DFT results

1. CrLaO6Te (P-31c): a learned potential, at 300 K with vibrations, on a structure that the potential relaxed and DFT didn't volume at 300 K from a machine-learned potential including vibrational effects 13.30 Å^3/atom
2. potassium barium telluride K2BaTe2 (P-3m1): a learned potential, at 300 K with vibrations, on a structure that the potential relaxed and DFT didn't volume at 300 K from a machine-learned potential including vibrational effects 42.92 Å^3/atom
3. Fe2O3 (C2): a learned potential, at 300 K with vibrations, on a structure that the potential relaxed and DFT didn't volume at 300 K from a machine-learned potential including vibrational effects 10.78 Å^3/atom; vs measured: Fe2O3 (R-3c): volume 10.06 Å³/atom (diffraction)
4. B2BeC2 (Cc): a learned potential, at 300 K with vibrations, on a structure that the potential relaxed and DFT didn't volume at 300 K from a machine-learned potential including vibrational effects 7.90 Å^3/atom
5. samarium vanadate (I4_1/amd): a learned potential, at 300 K with vibrations, on a structure that the potential relaxed and DFT didn't volume at 300 K from a machine-learned potential including vibrational effects 14.00 Å^3/atom; vs measured: volume 13.89 Å³/atom (diffraction)
6. silver gallium iodide AgGaI4 (I-4): a learned potential, at 300 K with vibrations, on a structure that the potential relaxed and DFT didn't volume at 300 K from a machine-learned potential including vibrational effects 38.70 Å^3/atom
7. GeMoO8Sm2 (I-4m2): a learned potential, at 300 K with vibrations, on a structure that the potential relaxed and DFT didn't volume at 300 K from a machine-learned potential including vibrational effects 14.36 Å^3/atom
8. sodium chromium fluoride Na2CrF4 (P2_1/c): a learned potential, at 300 K with vibrations, on a structure that the potential relaxed and DFT didn't volume at 300 K from a machine-learned potential including vibrational effects 12.89 Å^3/atom; vs measured: volume 12.92 Å³/atom (diffraction)
9. rock-salt rubidium bromide (Fm-3m): a learned potential, at 300 K with vibrations, on a structure that the potential relaxed and DFT didn't volume at 300 K from a machine-learned potential including vibrational effects 40.80 Å^3/atom; vs measured: volume 40.65 Å³/atom (diffraction)
10. Ba2BrO7Si2V (P4bm): a learned potential, at 300 K with vibrations, on a structure that the potential relaxed and DFT didn't volume at 300 K from a machine-learned potential including vibrational effects 15.36 Å^3/atom
11. lutetium zirconium cobalt silicide LuZrCo2Si6 (Amm2): a learned potential, at 300 K with vibrations, on a structure that the potential relaxed and DFT didn't volume at 300 K from a machine-learned potential including vibrational effects 15.31 Å^3/atom
12. intermetallic NiPtAl3 (P-3m1): a learned potential, at 300 K with vibrations, on a structure that the potential relaxed and DFT didn't volume at 300 K from a machine-learned potential including vibrational effects 14.89 Å^3/atom
13. F6Ge2Mg (C2/c): a learned potential, at 300 K with vibrations, on a structure that the potential relaxed and DFT didn't volume at 300 K from a machine-learned potential including vibrational effects 19.28 Å^3/atom